DFT results

Crystal & Space group & System & experimental value & Theory & Remark & Result \\
\hline
TiNi5P & P4/mmm & - & - & HSE06 hybrid DFT & without LO-TO splitting & highest optical phonon frequency at Γ 384 cm^-1 \\
MgCd₂HgS₄ & Pm & under uniaxial strain of +2.4% in the [001] direction, other dimensions fixed & - & r2SCAN meta-GGA & - & static relative permittivity 10.7 \\
bct Si & I4/mmm & uniaxial strain ε = +0.75% along [001] & - & WC & - & E(ε) − E(0) 0.597 meV/atom; uniaxial tensile stress (negative in compression) 1.182 GPa \\
Rb₂LiIrI₆ & P3̄m1 & under 2 GPa pressure & - & HSE06 hybrid DFT & doubtful: two programs disagree under PBEsol; without LO-TO splitting & highest optical phonon frequency at Γ 274 cm^-1 \\
La₄YLiS₈ & I4̄ & - & - & HSE06 hybrid DFT & - & V/N 22.7 A^3/atom \\
ordered MgSe₀.₅Te₀.₅ & R3̄m & biaxial ε∥ = -1.6%, (0001) plane & - & r2SCAN meta-GGA & - & strain perpendicular to the (0001) plane 0.885 % \\
TaRuPt4 & F-43m & - & - & r2SCAN meta-GGA & - & V/N 16.1 A^3/atom \\
Al5C3N & P63mc & -3% biaxial strain in the (10-10) plane & unstrained Al5C3N (P63mc): highest zone-centre phonon 855 cm⁻¹ (powder, Raman backscattering) & r2SCAN meta-GGA & without LO-TO splitting & highest optical phonon frequency at Γ 965 cm^-1 \\
ordered Ge₀.₂Si₀.₈C & P3m1 & - & - & HSE06+BSE & - & index of refraction n at a wavelength of 589 nm accounting for electron-hole attraction 2.680 \\
PbSc₂S₄ & R3̄m & - & - & rVV10 & - & bulk modulus B0 42 GPa \\
Zr₂NbN₃ & P3̄m1 & - & - & DFT-LDA & - & V/N 11.2 A^3/atom \\
FeRhSi2 & P4/mmm & - & - & MACE-MPA-0 (machine-learned potential) & - & lowest zone-centre optic mode frequency (negative when imaginary) 96.20 cm^-1 \\
Ti₃C₂N & P3̄m1 & - & - & HSE06 hybrid DFT & - & formation energy per atom -1.34 eV/atom \\
TiW & Pmm2 & - & - & r2SCAN meta-GGA & - & ρ(300 K) 98.4 micro-ohm cm \\
Hf₃TaRh₂ & P4/mmm & - & - & WC & - & density of states within about 0.2 eV of the Fermi energy 0.655 states/eV per atom \\
La₂EuCaMg₂ & I4/mmm & - & - & GGA-PBEsol & - & transverse sound velocity vt of the polycrystalline aggregate 1.891 km/s; elastic-constant Debye temperature TD 195.0 K \\
Ba₂Zn₂SiIn & P6̄m2 & - & - & r2SCAN meta-GGA & - & density ρ 5.096 g/cm^3; ⟨dNN⟩ 2.909 Å; a 4.501 Å; unit-cell parameter c 10.18 Å; average distance from the In site to its 3 nearest neighbors 2.599 Å \\
CoAu₂In₂ & P3m1 & - & - & RPA@PBEsol & doubtful: it includes the strain energy of another functional's geometry & formation energy per atom -0.01 eV/atom \\
KCaSb & P6₃/mmc & - & - & GGA-PBEsol & - & calculated smallest direct gap 0.717 eV \\
In2Ga2P3Sb & R3m & - & - & GGA-PBEsol & - & single-crystal elastic constant C33 128.8 GPa; single-crystal elastic constant C44 30.92 GPa; νH 0.277; empirically predicted hardness HV 5.145 GPa; longitudinal sound speed in the polycrystalline material 4.755 km/s; transverse sound velocity vt of the polycrystalline aggregate 2.642 km/s \\
BaFeO₃ & Pm3̄m & (001)-plane biaxial strain: -2.25%, cell clamped out of plane & - & r2SCAN meta-GGA & - & lowest zone-centre optic mode frequency (negative when imaginary) 142.8 cm^-1 \\
Cs2KCl3 & P-3m1 & - & - & GGA-PBEsol & without LO-TO splitting & highest optical phonon frequency at Γ 160 cm^-1 \\
KHS & I4/m & - & KHS (hexagonal, R-3m): density 1.69 g/cm³ (298 K) & r2SCAN meta-GGA & - & density ρ 1.949 g/cm^3; ⟨dNN⟩ 1.897 Å; a 7.650 Å; unit-cell parameter c 8.406 Å; average distance from the K site to its 4 nearest neighbors 2.974 Å \\
Mg2C3 & Pnnm & - & - & GGA-PBEsol & - & mean electronic dielectric constant ε∞ 5.637; n∞ (orientational average) 2.374 \\
Pd₂AgGa & I4/mmm & - & - & RPA@r2SCAN & - & formation energy per atom -0.43 eV/atom \\
MgFeNi₂C & P4/mmm & uniaxial strain ε = -1% along [100] & - & GGA-PBEsol & - & density of states within about 0.2 eV of the Fermi energy 0.492 states/eV per atom; spin polarization near the Fermi level -14.21 %; maximum local spin moment 0.342 Bohr magnetons; E(ε) − E(0) 1.129 meV/atom; uniaxial tensile stress (negative in compression) -3.519 GPa \\
AlBN₂ & Pmc2₁ & - & - & PET-OMat-S (machine-learned potential) & - & average lattice thermal conductivity at 300 K 48.69 W/m-K; average lattice thermal conductivity of the isotopically pure crystal at 300 K 49.43 W/m-K \\
R-Nb₂O₅ & - & uniaxial strain ε = +1% along [010] & unstrained Nb2O5 (C2/m): volume 14.64 Å³/atom (diffraction) & TM & - & V/N 14.2 A^3/atom \\
CsYLuF₇ & Amm2 & keeping the CsLuScF₇ lattice & - & HSE06 hybrid DFT & - & calculated electronic band gap 8.99 eV \\
AcKSe₂ & R3̄m & biaxial ε∥ = -2%, (0001) plane & - & r2SCAN meta-GGA & - & static relative permittivity 10.6 \\
zinc-blende BeO & - & - & BeO (P63mc): band gap 10.6 eV & r2SCANh & - & calculated electronic band gap 8.66 eV \\
ordered W₀.₂₅Mo₀.₇₅Te₂ & Imm2 & - & - & SOGGA & - & directionally averaged hole effective mass (harmonic mean) 1.480 m0 \\